We ran DFT (r2SCAN) on a neutral V_Li center in β-LiPb (supercell of 32 atoms) and found that its density of states within about 0.4 eV of the Fermi level is 0.343 states/eV per atom.

When orthorhombic N5 Sc4 Y1 (Immm, no. 71) is calculated with DFT (PBE), the calculated gap between filled and empty levels is 0.000 eV.

We ran DFT (r2SCAN) on monoclinic C2 Ta1 Ti1 (P2/m, no. 10) and found that its density of states within about 0.4 eV of the Fermi level is 0.272 states/eV per atom.

When orthorhombic Al2 B2 P3 Sb1 (Fmm2, no. 42) is calculated with DFT-LDA, the calculated band gap is 0.00 eV.

When a (10-10)-oriented hexagonal Al5 Mo1 surface (P6_322, no. 182) (film 8.5 angstroms in thickness) is calculated with DFT (r2SCAN), the work function is 4.13 eV.

When hexagonal Al1 As1 B1 N1 (P-6m2, no. 187) is calculated with PET-MAD-S 1.6+D3(BJ) (machine-learned potential), the volume is 15.9 Å³ per atom.

When a (100)-oriented tetragonal La1 Nb1 O8 Si2 surface (I-4m2, no. 119) (film 6.9 angstroms in thickness) is calculated with DFT (PBE) (remark: doubtful: it includes the strain energy of another functional's geometry), the surface energy is 0.34 J/m².

We ran DFT-LDA on monoclinic chromium thiophosphate (CrPS4) (C2/m, no. 12) and found that its largest spin moment on one atom is 2.597 μB. Measurements on it find an ordered moment of 2.8 μB (for Cr, give or take 0.1, at 3 K, by neutron diffraction, on a powder).

We ran DFT (PBEsol) on an Al_Si center in B2 ruthenium monosilicide (1 in every 16 substituted) and found that its density of states within about 0.4 eV of the Fermi level is 0.143 states/eV per atom.

When a (001)-oriented tetragonal C3 Ta2 Zr1 surface (I4/mmm, no. 139) (film 13.5 angstroms in thickness) is calculated with DFT-LDA, the work function is 3.83 eV.

When a (11-20)-oriented rhombohedral Al1 Ga1 Mg1 O4 surface (R3m, no. 160) (film 7.9 angstroms in thickness) is calculated with PET-MAD-S 1.6 (machine-learned potential), the surface energy is 1.13 J/m².

When the (001) surface of MgGeO3 (C2/m) (22.9 Å film) is calculated with DFT (PBE), the mean distance to the nearest neighbour is 1.815 Å, the distance between the film's outermost nuclei is 21.82 Å and the shortest distance between two atoms is 1.717 Å.

We ran DFT (PBEsol) on a (0001) film of Rh (about 11 Å thick) and found that its density of states within about 0.2 eV of the Fermi level is 1.652 states/eV per atom.

When the (001) surface of CdO (Fm-3m) (14.1 Å film) is calculated with DFT-LDA (remark: doubtful), the work function is 5.20 eV.

We ran DFT (PBEsol) on InAlS3 (R32) and found that its hole mass (harmonic mean over directions) is 0.647 m_e, its shear modulus (Hill average) is 36.52 GPa, its Young's modulus (Hill average) is 96.75 GPa, its elastic constant C11 is 150.9 GPa, its elastic constant C12 is 77.41 GPa and its elastic constant C13 is 57.30 GPa.

We ran PBE+D3(BJ) on a sheet of BiSb3Se2Te4 (Pm) (1 layer) and found that its mean distance to the nearest neighbour is 2.932 Å, its height between the outermost atoms is 7.349 Å, its lattice constant a is 4.187 Å and its lattice constant b is 7.268 Å.